DFT results

compound & symmetry & system & theory & electron affinity [eV] & experimental value \\
\hline
SrCaTi2O6 & I-42m & (100) surface, 5.5 Å film & r2SCAN meta-GGA & 2.30 & - \\
ordered HgS$_{0.5}$Se$_{0.5}$(110) surface & Pmc2$_1$ & 3.7 Å slab & DFT-LDA & 4.50 & - \\
SnSi$_2$Ge$_3$(010) surface & Imm2 & hydrogen-terminated film, 6.1 Å thick & PBE0@PBE & 2.61 & - \\
2H-WS$_2$ & P6$_3$/mmc & freestanding sheet, 1L nanosheet & BLYP & 3.57 & WS2 (R3m): electron affinity = 3.62 eV (film, 1 layer, inverse photoemission with UPS) \\
M'-type YTaO$_4$(010) surface & - & 11.1 Å slab & DFT (PBE) & 3.39 & - \\
Mg$_5$ZnO$_6$(100) surface & C2/m & 19.2 Å slab & DFT (PBE) & 1.94 & - \\
BN(110) surface & F$\bar{4}$3m & 7.7 Å slab & PBE0@PBE & 3.24 & BN (cubic, F-43m): electron affinity = -0.3 eV \\
ordered CdS$_{0.8}$Se$_{0.2}$(100) surface & Imm2 & 8.3 Å slab & DFT (PBE) & 4.27 & - \\